{"compound": "Bi3AsSe6", "space_group": "R3m", "system": "+2% equibiaxial strain in (0001)", "method": "GFN1-xTB (tight binding)", "lowest zone-centre optic mode frequency (negative when imaginary) [cm^-1]": -118.4}
{"compound": "MnCoZn4", "space_group": "P4/mmm", "method": "PBEsol", "lowest zone-centre optic mode frequency (negative when imaginary) [cm^-1]": 89.44}
{"compound": "HfCuIn", "space_group": "Immm", "method": "PBEsol", "lowest zone-centre optic mode frequency (negative when imaginary) [cm^-1]": 17.40}
{"compound": "YNbN2", "space_group": "P63/mmc", "system": "+3% equibiaxial strain in (0001)", "method": "r²SCAN", "lowest zone-centre optic mode frequency (negative when imaginary) [cm^-1]": 109.4}
{"compound": "PtBiTe", "space_group": "Pmn21", "system": "+0.8% uniaxial strain along [001]", "method": "r²SCAN", "lowest zone-centre optic mode frequency (negative when imaginary) [cm^-1]": 54.56}
{"compound": "TaVSn2", "space_group": "I4mm", "method": "PBEsol", "lowest zone-centre optic mode frequency (negative when imaginary) [cm^-1]": 68.39}
{"compound": "RbSnInF6", "space_group": "P1", "method": "PBEsol", "lowest zone-centre optic mode frequency (negative when imaginary) [cm^-1]": 51.72, "average ε_∞": 2.555, "zero-frequency electronic refractive index (directional average)": 1.599}
{"compound": "Ba2IrO4", "space_group": "I4/mmm", "system": "-1.5% uniaxial strain along [110]", "method": "PBEsol", "lowest zone-centre optic mode frequency (negative when imaginary) [cm^-1]": 91.88}
{"compound": "Pb3CdS2Se2", "space_group": "R3m", "system": "under +2.4% shear between [11-20] and [1-100]", "method": "HSE06", "lowest zone-centre optic mode frequency (negative when imaginary) [cm^-1]": 24.39}
{"compound": "In2Ga", "space_group": "C2/m", "system": "at the lattice parameters of In2Sn", "method": "PBEsol", "lowest zone-centre optic mode frequency (negative when imaginary) [cm^-1]": 27.37}
{"compound": "Pd5Hf", "space_group": "Cmmm", "method": "r²SCAN", "lowest zone-centre optic mode frequency (negative when imaginary) [cm^-1]": 109.0}
{"compound": "RbKPdBr4", "space_group": "Pmmm", "system": "under +1.12% shear between [001] and [100]", "method": "PBEsol", "lowest zone-centre optic mode frequency (negative when imaginary) [cm^-1]": 49.44}
{"compound": "perovskite KZnF3", "experiment": "thermal conductivity = 5.5 W/(m K) (295 K)", "method": "r²SCAN", "lowest zone-centre optic mode frequency (negative when imaginary) [cm^-1]": 131.9, "isotropic average of the lattice thermal conductivity tensor at 300 K [W/(m K)]": 3.288, "isotropic average of the lattice thermal conductivity tensor at 300 K in the absence of isotopic disorder [W/(m K)]": 3.299}
{"compound": "VRu2Si", "space_group": "Fm-3m", "method": "SevenNet-0 (machine-learned potential)", "remark": "not the ground state", "lowest zone-centre optic mode frequency (negative when imaginary) [cm^-1]": 57.19}
{"compound": "wurtzite InAs", "system": "uniaxial strain ∥ [11-20]: -1%", "method": "r²SCAN", "lowest zone-centre optic mode frequency (negative when imaginary) [cm^-1]": 41.57}
{"compound": "Ru2CuNi", "space_group": "Pmm2", "method": "PBEsol", "lowest zone-centre optic mode frequency (negative when imaginary) [cm^-1]": 131.9, "λ_ep": 0.307, "electronic mean free path ℓ at 300 K [nm]": 6.369}
{"compound": "NiAs-type TiS", "system": "under +4.5% shear between [11-20] and [1-100]", "method": "r²SCAN", "lowest zone-centre optic mode frequency (negative when imaginary) [cm^-1]": 237.8}
{"compound": "chalcopyrite CdGeP2", "system": "-2% equibiaxial strain in (110)", "method": "PBEsol", "lowest zone-centre optic mode frequency (negative when imaginary) [cm^-1]": 56.51}
{"compound": "ZnGa2GeN4", "space_group": "I-42m", "system": "+1.5% equibiaxial strain in (001)", "method": "PBEsol", "lowest zone-centre optic mode frequency (negative when imaginary) [cm^-1]": 176.4, "isotropic average of the lattice thermal conductivity tensor at 300 K [W/(m K)]": 74.37, "basal-plane (⊥ c) lattice thermal conductivity at T = 300 K [W/(m K)]": 72.93, "lattice thermal conductivity in the c direction at 300 K [W/(m K)]": 77.24, "isotropic average of the lattice thermal conductivity tensor at 300 K in the absence of isotopic disorder [W/(m K)]": 81.50}
{"compound": "LaAg2Al2", "space_group": "I4/mmm", "system": "-0.75% biaxial strain in the (110) plane", "method": "HSE06", "lowest zone-centre optic mode frequency (negative when imaginary) [cm^-1]": 57.06}
{"compound": "HfZrSi", "space_group": "P4/nmm", "method": "PBEsol", "lowest zone-centre optic mode frequency (negative when imaginary) [cm^-1]": 96.01}
{"compound": "ordered In0.5Ga0.5Te", "space_group": "I4/mcm", "method": "PBEsol", "lowest zone-centre optic mode frequency (negative when imaginary) [cm^-1]": -41.31}
{"compound": "ZrCuGa2", "space_group": "P4/mmm", "system": "under 1.5 GPa pressure", "method": "r²SCAN", "lowest zone-centre optic mode frequency (negative when imaginary) [cm^-1]": 92.63}
{"compound": "Li6Au2IBr3", "space_group": "C2", "method": "PET-MAD-S 1.6+D3(BJ) (machine-learned potential)", "lowest zone-centre optic mode frequency (negative when imaginary) [cm^-1]": -26.43}